Cd6S2Se3Te in P31m, +1.2% uniaxial strain along [0001] | GGA-PBEsol | lattice constant a 7.404 Å | lattice constant c 7.087 Å | density 5.444 g/cm³ | mean distance to the nearest neighbour 2.593 Å | shortest distance from Se to its first shell of neighbours 2.636 Å | longest distance from Se to its first shell of neighbours 2.651 Å
ordered Hf₀.₅Ti₀.₅N in Pmmn, under biaxial strain of -3% in the (001) plane | PET-MAD-S 1.6 (machine-learned potential) | energy relative to the unstrained cell 31.18 meV/atom | mean in-plane stress, positive in tension -16.37 GPa
ScTlZnO₄ in R3m | GGA-PBE | elastic Debye temperature 358.0 K
FeKTe₂ in C2/c, under biaxial strain of -1.5% in the (010) plane | HSE | magnetic moment 0.00 μB per atom
PbZnTe2 in P-4m2 | GGA-PBE (remark: without LO-TO splitting) | highest zone-center phonon 147 cm⁻¹
GaBN2 in Pmm2, at 3 GPa | r²SCAN+rVV10 | lattice constant a 2.764 Å | lattice constant b 5.991 Å | lattice constant c 5.053 Å | density 4.308 g/cm³ | mean distance to the nearest neighbour 1.537 Å | shortest distance from N to its first shell of neighbours 1.399 Å
bismuth(III) bromide (BiBr₃) in P6₃22, under biaxial strain of -3% in the (0001) plane | PET-OMat-S+D3(BJ) (machine-learned potential) | energy relative to the unstrained cell 6.971 meV/atom | mean in-plane stress, positive in tension -1.167 GPa
Sn₂Mg₂GeO₈ in C2/m | GGA-PBEsol | hole mass (harmonic mean over directions) 6.740 m_e
cubic PbTiO3 in Pm-3m, at 12 GPa | WC | hole mass (harmonic mean over directions) 0.386 m_e
L12 InPt₃ in Pm3̄m | GGA-PBE | bulk modulus 199 GPa
W₂CuTi in R3m | SCAN (remark: doubtful: it includes the strain energy of another functional's geometry) | formation energy 0.36 eV per atom
ordered GaP₀.₅As₀.₅ in Cm, under biaxial strain of -2% in the (100) plane | GFN1-xTB (tight binding) | volume 22.6 Å³ per atom
ordered Ge₀.₅Si₂.₅N₄ in Pm | SevenNet-0 (machine-learned potential) | volume 10.9 Å³ per atom
TiCuLi₂NaSe₄ in P4̄2m, under biaxial strain of -1% in the (001) plane | GGA-PBE | electron effective mass 1.22 electron masses
Zn4S3Se in Pm, +1.5% uniaxial strain along [001] | GGA-PBEsol | hole mass (harmonic mean over directions) 0.375 m_e | energy relative to the unstrained cell 1.155 meV/atom | uniaxial stress, positive in tension 1.347 GPa
MoCo₆Cd₄O₁₆ in Fmm2 | PBE+U | magnetic moment 0.00 μB per atom
RuAl2 in P-3m1, on the lattice of CoAl2 | GGA-PBEsol (remark: doubtful: differences from other cells or methods may come from unequal k-meshes, smearings or other settings) | lowest optical phonon at the zone centre (negative if imaginary) 192.8 cm⁻¹
ordered Hf₀.₅Zr₀.₅O₂ in P4̄m2 | GW (G0W0@PBEsol) | calculated band gap 5.96 eV
Li₅PS₄Cl₂ in Amm2, uniaxial strain ε = +0.75% along [010] | rev-vdW-DF2 | electron effective mass 1.27 electron masses
NbAs2 in I4/mmm | LDA | volume 16.1 Å³ per atom; vs experimental value: NbAs2 (C2/m): volume 18.01 Å³/atom (295 K, diffraction)
NbTaO₅ in Pmc2₁, uniaxial strain ε = -1.5% along [010] | HSE06@PBE | calculated smallest direct gap 4.561 eV
B2 lithium chloride | GGA-PBE | volume 17.6 Å³ per atom; vs experimental value: LiCl (Fm-3m): volume 17.00 Å³/atom (diffraction)
ordered Ta₁.₅Nb₁.₅Br₈ in Cm | PBE+D3(BJ) | shortest distance from Nb to its first shell of neighbours 2.567 Å | longest distance from Nb to its first shell of neighbours 2.854 Å
wurtzite GaAs in P63mc, +3.6% uniaxial strain along [11-20] | r²SCAN | calculated band gap 0.69 eV; vs experimental value: unstrained GaAs (F-43m): band gap 1.4 eV (300 K)